DFT results

HgSnBi2 (Pm-3m) was studied in PET-OMat-S (machine-learned potential), where its GH equals 4.47 GPa, its aggregate Young's modulus Y (VRH) equals 12.81 GPa, its maximum zone-centre phonon frequency ω_max of the modelled cell equals 98.49 cm-1, its energy relative to the Fm3̄m ordering equals 13.50 meV/atom and its Poisson's ratio (Hill) equals 0.433.

Pd5Mn2Sb (I4/mmm) was studied in HSE06 hybrid DFT (remark: not the ground state), where its near-Fermi-level density of states (DOS, window half-width ≈ 0.2 eV) equals 0.275 states/eV per atom, its spin polarization ratio near the Fermi energy equals 12.10 % and its maximum local spin moment equals 4.351 μB.

cubic PdAl₂ (Fm3̄m) (at a pressure of 16 GPa) was studied in r2SCAN meta-GGA, where its a equals 5.698 angstrom, its mass density equals 5.758 g/cm³, its mean distance to the closest neighbouring atom equals 2.467 angstrom, its minimum first-shell coordination distance d_min of Al equals 2.467 angstrom, its longest Al–neighbour distance in the first coordination sphere equals 2.467 angstrom and its volume change equals -10.02 %.

trigonal NbPt₃Se₆Te₂ (P3m1) was studied in DFT-LDA, where its near-Fermi-level density of states (DOS, window half-width ≈ 0.4 eV) equals 0.428 states/eV per atom.

orthorhombic RuCo₂NiPtAl₅ (Amm2) was studied in r²SCAN+rVV10, where its near-Fermi-level density of states (DOS, window half-width ≈ 0.2 eV) equals 0.415 states/eV per atom.

Within rVV10, orthorhombic C₂H₆O₂S (Cmcm) is found to have a directionally averaged hole effective mass (harmonic mean) of 1.977 m₀.

Within r²SCAN+rVV10, orthorhombic SnClI (Pnma) (+0.5% uniaxial deformation along [010]) is found to have an a of 8.516 angstrom, a unit cell dimension b of 4.405 angstrom, a c-axis length of 10.12 angstrom, a mass density of 4.917 g/cm³, a mean distance to the closest neighbouring atom of 2.771 angstrom and a minimum first-shell coordination distance d_min of Sn of 2.617 angstrom. Experimentally, SnClI (Pnma) has a = 8.42, b = 4.43, c = 10.04 Å (X-ray diffraction, on the paper's own axes).

tetragonal CuCdHgGaSe₄ (I4̄) was studied in DFT (PBEsol), where its cell volume per atom equals 25 Å³/atom.

Within r²SCAN+D3(BJ), trigonal HgB₂C₈N₈ (P3̄m1) is found to have a c33 of 31.57 GPa, a c44 of 5.18 GPa and a Poisson's ratio (Hill) of 0.351.

Within HSE06+D3(BJ), HfZrTaSe6 (P3m1) (+1% biaxial strain in the (0001) plane, other dimensions held) is found to have a calculated bandgap of 0.0 eV.

tetragonal RbCd₄Bi₃ (P4/mmm) was studied in DFT (PBEsol) (remark: doubtful), where its near-Fermi-level density of states (DOS, window half-width ≈ 0.2 eV) equals 0.205 states/eV per atom.

Within DFT-LDA, tetragonal RbMgAs (P4/nmm) is found to have a calculated bandgap of 1.1 eV.

tetragonal ZnTiO₃ (I4/mcm) was studied in HSE06 hybrid DFT, where its cell volume per atom equals 10 Å³/atom.

Within rev-vdW-DF2, monoclinic TaPtSe₄ (P2/m) (remark: doubtful: the cell's symmetry or starting geometry may have kept it from a lower structure) is found to have a near-Fermi-level density of states (DOS, window half-width ≈ 0.4 eV) of 0.509 states/eV per atom and an energy relative to the P3̄m1 ordering with 0% unlike pairs of 85.12 meV/atom.

Within PET-OMAD-S (machine-learned potential), monoclinic SrPdIn₃Ga (Cm) (-1.5% uniaxial deformation along [010]) is found to have a cell volume per atom of 23 Å³/atom.

C12H10N2Te2 (P1) was studied in r²SCAN+D3(BJ) (remark: without LO-TO splitting), where its highest optical phonon frequency at Γ equals 3127 cm-1.

Within DFT-LDA, tetragonal TiNbSn₂As₂ (P4mm) ((001) biaxial strain, ε = +4.5%) is found to have a cell volume per atom of 20 Å³/atom.

trigonal Hg₂ZnSeTe₂ (P3m1) was studied in MS2 (remark: doubtful: it includes the strain energy of another functional's geometry), where its formation energy equals -0.2 eV/atom.

rhombohedral CaPb₂ (R3̄m) was studied in DFT-LDA, where its c13 equals 27.93 GPa, its c33 equals 65.23 GPa, its c44 equals 29.60 GPa, its Poisson's ratio (Hill) equals 0.266, its speed of sound (longitudinal, polycrystalline) equals 2.937 km/s and its shear sound speed (polycrystalline) equals 1.659 km/s.

Within HSE06 hybrid DFT, CsY2Br7 (Cmmm) is found to have a cell volume per atom of 37 Å³/atom.

Li2CuCl3 (I4/mmm) was studied in DFT-LDA, where its directionally averaged hole effective mass (harmonic mean) equals 0.895 m₀.

Ir5Co7 (P3m1) was studied in SevenNet-0 (machine-learned potential) (remark: not the ground state), where its formation energy equals 0.1 eV/atom.

hexagonal RaO (P6₃mc) was studied in GAM, where its GH equals 10.07 GPa, its aggregate Young's modulus Y (VRH) equals 27.96 GPa, its energy relative to the rock-salt phase equals -12.55 meV/atom, its Poisson's ratio (Hill) equals 0.388 and its speed of sound (longitudinal, polycrystalline) equals 2.869 km/s.

Within HSE06+D3(BJ), CuOF (C2/m) is found to have a near-Fermi-level density of states (DOS, window half-width ≈ 0.2 eV) of 0.191 states/eV per atom, a spin polarization ratio near the Fermi energy of -100 % and a maximum local spin moment of 0.441 μB.